Computed values

compound; space group; functional; atomic volume [Å3/atom]; experimental value
ThSb; Fm-3m; r2SCAN+rVV10; 32.0; volume 31.52 Å³/atom (diffraction)
SnHfSe2Te2; Pm; DFT (LDA); 27.7; -
HgCd2S2Te; P3m1; DFT (r2SCAN); 28.7; -
SiGe4C3; P-43m; DFT (PBE); 14.6; -
AlScN2; P4/mmm; DFT (PBEsol); 9.9; -
Sc3Ta3Al2N2; Amm2; DFT (PBEsol); 15.4; -
CdLi5NaCl8; Immm; DFT (PBE); 19.9; -
SnSi3C4; P3m1; PET-OMAD-S (machine-learned potential); 11.7; -
ZrHfS4; C2/m; PBE+D3(BJ); 21.6; -
Ga5N3As2; Cm; DFT (PBE); 16.1; -
HfZrO4; P-4m2; DFT (r2SCAN); 11.1; -
spinel Al2CdO4; -; MACE-MPA-0 (machine-learned potential); 10.8; -